Calculated properties

Calculations on an isolated sheet of ordered As₂S₁.₅Se₁.₅ with SCAN yield a calculated band gap of 0.87 eV.

Calculations on an isolated sheet of lithium aluminum chloride LiAlCl₄ with DFT-PBE yield a calculated band gap of 4.60 eV.

With HSE06@PBE, we obtain for Cd2SSe (Cm) (remark: doubtful: the k-mesh, or the interpolation on it, may be too coarse) a calculated band gap of 1.53 eV.

Calculations on rhombohedral ordered Ga₀.₅Al₀.₅N (R-3m) (under 6 GPa) with GW (G0W0@PBE) yield a calculated band gap of 3.89 eV.

Calculations on cubic ordered Ga₀.₂₅Al₀.₇₅N (P-43m) with DFT-PBE yield a calculated band gap of 3.44 eV. When Ga0.25Al0.75N (alloy, wurtzite, P63mc) is measured, the band gap is 5.25 eV (film, 300 K, deep-UV photoluminescence).

With PBE0@PBE, we obtain for W2SSe3 (Pmn21) (-0.75% biaxial strain in the (001) plane) a calculated band gap of 1.95 eV.

Calculations on Ga-II (I-43d) (ε = +1.6% along [111], all other strain components zero) with DFT-PBEsol yield a calculated band gap of 0.00 eV. In experiments on unstrained Ga (phase not stated), the band gap is 0 eV (a metal, no gap).

With HSE06@PBE, we obtain for rock-salt SrTe (Fm-3m) (+3% biaxial strain in the (001) plane) a calculated band gap of 2.51 eV. When unstrained SrTe (Fm-3m) is measured, the smallest direct gap is 3.6 eV (optical spectroscopy).